Simulation summary

When a 2D slab of Br2CoPd5 (in the CoPd5I2 lattice) is calculated with PBEsol, the mean distance to the nearest neighbour is 2.638 Å, the height between the outermost atoms is 7.009 Å and the mean distance from the Br site to its 4 nearest neighbours is 2.632 Å. When GaAlAs2 (P3m1) is calculated with PBEsol, the mean electron mass is 0.07 electron masses. We ran PBE+U on ScBiFe2O6 (C2/m) and found that its density of states within about 0.2 eV of the Fermi level is 0.187 states/eV per atom, its spin polarisation near the Fermi level is -18.91 % and its largest spin moment on one atom is 4.100 μB. We ran PBE on AuInMn2 (P4/mmm, #123) and found that its density of states within about 0.4 eV of the Fermi level is 0.551 states/eV per atom and its largest spin moment on one atom is 3.535 μB. When Co3Ni3Pt2 (Pm, #6) is calculated with EAM (force field), the volume is 12.0 Å³ per atom. We ran HSE06@PBE on MgCd2Zn3O6 (Cm) and found that its theoretical band gap is 2.11 eV. We ran LDA on W3MoSe4Te4 (Cm) (remark: doubtful: it includes the strain energy of another functional's geometry) and found that its energy of formation is -0.36 eV per atom. We ran LDA on As4Ga3In2N (R3m, #160) and found that its volume is 21.7 Å³ per atom. We ran vdW-DF2 on alpha-germanium and found that its volume is 27.1 Å³ per atom. In experiments on Ge (Fd-3m), the volume is 22.63 Å³/atom (diffraction). We ran PET-OMAD-S+D3(BJ) (machine-learned potential) on zincblende zinc telluride and found that its volume is 27.0 Å³ per atom. As measured, it has a volume of 28.08 Å³/atom (diffraction). We ran LDA on beta-thorium disilicide and found that its energy of formation is -0.67 eV per atom. Experiment gives it a formation enthalpy of -174.1 kJ/mol, or -0.6015 eV/atom (hexagonal, 298 K). We ran non-SCC DFTB (tight binding) on alpha-quartz silicon(IV) oxide and found that its volume is 12.3 Å³ per atom. Experimentally, it has a volume of 12.58 Å³/atom (diffraction). When paraelectric LiNbO3 (R-3c) (+1% uniaxial strain along [1-100]) is calculated with optB88-vdW (remark: doubtful), the hole mass (harmonic mean over directions) is 1.804 m_e. When CGe3 (P3m1, #156) (ε_biax = +1.2% in the (10-10) plane) is calculated with PET-OMAD-S (machine-learned potential), the energy relative to the unstrained cell is 2.856 meV/atom and the mean in-plane stress, positive in tension is 2.183 GPa. We ran PBEsol on Ga3N7Sc4 (C2/m, #12) (remark: without LO-TO splitting) and found that its top optical phonon is 689 cm⁻¹. We ran PBE on Li4Cd2CS2 (P4/mmm) (at 1.5 GPa) and found that its volume is 15.3 Å³ per atom.